Within AM05, cubic NiS2 is found to have a bulk modulus of 121 GPa. As measured, NiS2 (Pa-3) has a bulk modulus of 109 GPa (vaesite, isothermal, linear P-V fit to 4 GPa, static compression). TiS3 in P21/m was studied in revPBE (remark: without LO-TO splitting), where its highest optical phonon frequency at Γ equals 550 cm⁻¹. As measured, TiS3 (P21/m) has a highest zone-centre phonon of 559 cm⁻¹ (298 K, Ag mode, Raman). uvarovite garnet Ca3Cr2Si3O12 was studied in HSEsol, where its average volume per atom equals 10.5 Å3/atom. Measurements on it find a volume of 10.79 Å³/atom (diffraction). rock-salt TiC in Fm-3m was studied in r²SCAN+rVV10, where its average volume per atom equals 10.1 Å3/atom. In experiments on it, the volume is 10.13 Å³/atom (diffraction).